{"compound": "bcc Fe", "system": "+1% (110) biaxial strain", "method": "OFR2", "near-Fermi-level density of states (DOS, window half-width ≈ 0.2 eV) [states/eV per atom]": 0.900, "mean Fermi speed [10⁵ m/s]": 4.088, "spin polarization near the Fermi level [%]": 48.42, "largest local spin magnetic moment μ_spin [μB]": 2.190, "strain-induced change in total energy [meV atom⁻¹]": 1.839, "mean biaxial stress (tension positive) [GPa]": 3.314, "lab value": "unstrained Fe (Im-3m): ordered moment = 2.2 μB (for Fe, neutron scattering)"}
{"compound": "cubic Rb2AgNiF6", "space_group": "No. 225", "method": "DFT (r2SCAN)", "a-axis lattice constant [Å]": 8.410, "density ρ [g cm⁻³]": 5.041, "⟨dNN⟩ [Å]": 2.180}
{"compound": "A15 Nb3Ge", "space_group": "Pm-3n", "method": "PET-MAD-S 1.6 (machine-learned potential)", "volume per atom [Å3/atom]": 17.2, "lab value": "volume = 17.25 Å³/atom (diffraction)"}
{"compound": "orthorhombic La3Pd4Si4", "space_group": "No. 71", "method": "PET-OMAD-S (machine-learned potential)", "volume per atom [Å3/atom]": 19.7}
{"compound": "NaBaTiBiO6", "space_group": "F-43m", "system": "+1% biaxial strain in the (001) plane", "method": "hybrid DFT (HSE06)", "volume per atom [Å3/atom]": 13.3}
{"compound": "Sn5Pb4Si", "space_group": "Cm", "method": "SevenNet-0 (machine-learned potential)", "lowest Γ-point phonon frequency excluding acoustic modes (imaginary reported as negative) [cm⁻¹]": 16.62}
{"compound": "Sc6PtSe2", "space_group": "P-62m", "method": "hybrid DFT (HSE06)", "remark": "doubtful: it includes the strain energy of another functional's geometry", "formation energy from the elements [eV/atom]": -1.07}
{"compound": "Pu3Si2", "space_group": "P4/mbm", "method": "DFT-PBEsol", "remark": "without LO-TO splitting", "top zone-centre optical mode [cm⁻¹]": 395}
{"compound": "monoclinic RbKCu4Cl4I2", "space_group": "No. 6", "system": "+4.5% (100) biaxial strain", "method": "hybrid DFT (HSE06)", "average electron effective mass [mₑ]": 0.37}
{"compound": "TiNi4In3", "space_group": "I4/mmm", "method": "RPA@r2SCAN", "formation energy from the elements [eV/atom]": -0.26}
{"compound": "trigonal SrRhO6I", "space_group": "No. 149", "method": "DFT (r2SCAN)", "remark": "doubtful: two programs disagree under PBEsol", "formation energy from the elements [eV/atom]": -1.39}
{"compound": "Si3C2Ge", "space_group": "C222", "system": "at 3 GPa", "method": "DFT (r2SCAN)", "near-Fermi-level density of states (DOS, window half-width ≈ 0.4 eV) [states/eV per atom]": 0.076}
{"compound": "orthorhombic Ba3GaAlSn2", "space_group": "No. 44", "method": "r2SCAN+D3(BJ)-ATM+SOC", "formation energy from the elements [eV/atom]": -0.70}
{"compound": "β-oxygen (O)", "method": "r2SCAN+D3(BJ)", "largest local spin magnetic moment μ_spin [μB]": 0.659}
{"compound": "trigonal Cd2PbSe2Te", "space_group": "No. 156", "method": "DFT-PBEsol", "remark": "without LO-TO splitting", "top zone-centre optical mode [cm⁻¹]": 179}
{"compound": "Zr6FeGaSn", "space_group": "P-6", "system": "-3% biaxial strain in the (0001) plane", "method": "mBEEF", "near-Fermi-level density of states (DOS, window half-width ≈ 0.2 eV) [states/eV per atom]": 1.228, "strain-induced change in total energy [meV atom⁻¹]": 17.17, "mean biaxial stress (tension positive) [GPa]": -3.417}